At the HISS level, a (110) slab of Tl2Cu2SnSe4 in Fmm2, no. 42 (8.0 Å thin film) shows an ionization energy of 6.2 eV.
At the r2SCAN meta-GGA level, a Tl(In) center in Sr2Pt4Zn3In in P-4m2, no. 115 (on 1 of 4 sublattice sites) shows an a of 4.306 angstrom, a unit cell dimension c of 10.94 angstrom, a mean distance between the dopant and its 4 nearest neighbours of 2.717 angstrom and a per-atom volume change ΔV/V0 of 0.346 %.
At the PBEsol+D3(BJ) level, BaBi2O4 in R-3m, no. 166 shows an effective mass of electrons of 2.07 m0.
According to r2SCAN meta-GGA, a neutral In(Ti) center in TiV3In2C2 in P3m1, no. 156 (32-atom simulation cell) has a mean outward NN displacement Δr around the defect of 0.100 angstrom and a largest atomic shift in the host crystal of 0.112 angstrom.
When Ga2PAs (alloy, F-43m) is measured, the band gap is 2.0 eV (300 K). At the HSE06 hybrid DFT level, Ga2PAs in P21/m shows a calculated band gap Eg of 1.1 eV.
At the MGGAC level, a (010) slab of Sc2PtSn in P21/m, no. 11 (4.4 Å thin film) shows an ionization energy of 3.9 eV.
According to r2SCAN meta-GGA, CaB2F8 in C2/m, no. 12 (remark: doubtful) has a hole effective mass (harmonic mean over directions) of 7.090 m0.
According to r2SCAN meta-GGA, W substituting for Mo (next to 4 Nb and 4 Ta) in TaNb3Mo4 in Pmmm (1 in 16) has an a of 3.217 angstrom, a lattice constant b of 4.555 angstrom, a unit cell dimension c of 9.107 angstrom, a mean distance between the dopant and its 8 nearest neighbours of 2.790 angstrom and a per-atom volume change ΔV/V0 of 0.059 %.
According to DFT-LDA, the (110) surface of V2MoFe in Fm-3m (6.2 Å film) has an average DOS within approximately ±0.2 eV of the Fermi level of 1.119 states/eV per atom.
At the HISS+SOC level, a (110) slab of HgSnBi2 in Fm-3m, no. 225 (13.5 Å thin film) shows a workfunction of 4.1 eV.
According to vdW-DF2, a (311) slab of L12 Ni3Al (4.2 Å thin film) has a net spin moment of 0.1 μB per atom.
At the HSE06 hybrid DFT level, a (010) slab of MgTe in Pmmn, no. 59 (21.0 Å thin film) shows an electron affinity χ of 3.1 eV.
At the DFT (PBEsol) level, a Li(Hg) center in HgZn2S2Se in P3m1, no. 156 (on 1 of 4 sublattice sites) shows a calculated largest gap near EF of 1.030 eV and a calculated gap between the highest occupied and lowest unoccupied levels of 0.000 eV.
According to HSE06 hybrid DFT, Mn2ZnC in R-3m has an average DOS within approximately ±0.4 eV of the Fermi level of 0.308 states/eV per atom, a spin polarization around the Fermi energy of -17.94 % and a maximum site-projected spin moment of 3.151 μ_B.
At the r2SCAN meta-GGA level, KBiTe2 in R-3m, no. 166 shows a calculated band gap Eg of 1.4 eV.
According to AM05, Re substituting for Ti in B11 TiAu in P4/nmm (1 in 16) has an average DOS within approximately ±0.4 eV of the Fermi level of 0.657 states/eV per atom.